Calculated properties

| compound | symmetry | case | method | remark | result | lab value |
|---|---|---|---|---|---|---|
| WTa3Se8 | P-6m2 | - | rev-vdW-DF2 | - | density of states within about 0.4 eV of the Fermi level 0.535 states/eV per atom | - |
| S8 Sn2 Ti1 V1 | P-3m1, no. 164 | (0001) plane strained biaxially by -2.4% | r²SCAN+D3(BJ) | - | magnetic moment 0.08 μB/atom | - |
| Al3 Rh3 Si1 | R-3m, no. 166 | - | PET-OMat-S (machine-learned potential) | - | elastic constant C44 46.79 GPa; Poisson's ratio (Hill average) 0.361; longitudinal speed of sound in a polycrystal 6.015 km/s; transverse speed of sound in a polycrystal 2.809 km/s; elastic Debye temperature 383.6 K | - |
| Al1 Ni4 Ti5 | P4/mmm, no. 123 | - | BLYP | - | density of states within about 0.2 eV of the Fermi level 1.216 states/eV per atom | - |
| Ga2 S2 Se1 Te1 Zn1 | P1, no. 1 | - | DFT-LDA | - | median energy of the optical transitions 4.712 eV | - |
| BN | Fmm2 | - | AFQMC | - | cohesive energy 6.777 eV/atom | BN (phase not stated): cohesive energy 1286.9 kJ/mol (atomization enthalpy at 298 K) |
| In1 O4 V1 | I41/a, no. 88 | at the lattice parameters of ScVO4 | HSE | - | calculated smallest direct gap 3.388 eV | - |
| Cl6 N1 S2 Sb1 | Immm, no. 71 | external pressure of 6 GPa | PET-OMat-S+D3(BJ) (machine-learned potential) | - | volume 20.6 Å³/atom | Cl6 N1 S2 Sb1 (Immm) at ambient pressure: volume 26.22 Å³/atom (diffraction) |
| Mn3 Sn1 | Pm-3n, no. 223 | at the lattice parameters of V3Sn | mTASK | - | density of states within about 0.2 eV of the Fermi level 0.479 states/eV per atom; spin polarisation near the Fermi level -66.86 %; largest spin moment on one atom 3.871 μB | unstrained Mn3 Sn1 (phase not stated): ordered moment 3 μB (for Mn, approximate, non-collinear 120 degree order) |
| Ge1 Si7 Sn4 | P3m1, no. 156 | - | PET-OMat-S (machine-learned potential) | without LO-TO splitting | highest zone-center phonon 450 cm-1 | - |
| Fe7 Ni2 | P-3m1, no. 164 | - | rVV10 | - | lowest optical phonon at the zone centre (negative if imaginary) 127.7 cm⁻¹ | - |
| Cr1 S4 Se2 V2 | P3m1, no. 156 | (0001) plane strained biaxially by +2.25% | r²SCAN-L | - | magnetic moment 0.20 μB/atom | - |
| Cd1 Cu2 S2 Se2 Si1 | C2, no. 5 | shear strain of +2.25% between the [100] and [010] directions | PBE0 | - | calculated band gap 2.55 eV | - |
| Ga1 In1 Mg1 O4 | R3m, no. 160 | (0001) plane strained biaxially by +0.8% | DFT-LDA | - | volume 11.4 Å³/atom | - |
| K2 O6 Ru1 Sc1 | Fm-3m, no. 225 | - | LDA (VWN) | - | density of states within about 0.2 eV of the Fermi level 0.350 states/eV per atom | - |
| Fe1 Ga1 Zn1 | Pmmm, no. 47 | - | rMS-RPBEl | - | density of states within about 0.2 eV of the Fermi level 0.565 states/eV per atom; mean Fermi velocity 4.313 10⁵ m/s; spin polarisation near the Fermi level -40.55 %; largest spin moment on one atom 1.680 μB | - |